Simulation summary

## Zr2N2O [I4/mmm, #139]
SevenNet-l3i5 (machine-learned potential) results
lowest optical phonon at the zone centre (negative if imaginary): 157.8 cm⁻¹

## YGaIn2N4 [Pm, #6]
r2SCAN results
shortest distance from In to its first shell of neighbours: 2.156 Å
longest distance from In to its first shell of neighbours: 2.182 Å

## SnCuAg2 [Pmn21, #31]
SevenNet-0 (machine-learned potential) results
lowest optical phonon at the zone centre (negative if imaginary): 55.21 cm⁻¹

## ordered FeHg0.5Cd0.5 [Fm-3m, #225]
revTPSS results
remark: not the ground state
density of states within about 0.2 eV of the Fermi level: 1.534 states/eV per atom
mean Fermi velocity: 1.960 10⁵ m/s
largest spin moment on one atom: 2.830 μB

## Pb2AlGaMn2 [P4mm, #99]
PBEsol results
density of states within about 0.2 eV of the Fermi level: 0.493 states/eV per atom
spin polarisation near the Fermi level: 26.75 %
largest spin moment on one atom: 2.453 μB

## tetragonal CsO2, (001) biaxial strain, ε_∥ = -3.6%, ε_⊥ = 0
PET-OMAD-S (machine-learned potential) results
remark: without LO-TO splitting
highest zone-center phonon: 1187 cm⁻¹
measured: unstrained CsO2 (I4/mmm): highest zone-centre phonon 1137 cm⁻¹ (300 K, Raman)

## PdPt5Ge2Si [Amm2, #38], under uniaxial strain of +1.5% in the [010] direction
PET-OMat-S (machine-learned potential) results
energy relative to the unstrained cell: 1.214 meV/atom
uniaxial stress, positive in tension: 1.602 GPa

## hcp Os, at 6 GPa
r2SCAN results
density of states within about 0.2 eV of the Fermi level: 0.550 states/eV per atom
mean Fermi velocity: 8.284 10⁵ m/s
Drude plasma energy (mean over directions): 8.727 eV
Drude plasma energy (in the basal plane): 8.209 eV
Drude plasma energy (along c): 9.680 eV
resistivity times mean free path, ρλ (mean over directions): 5.510 10⁻¹⁶ Ω m²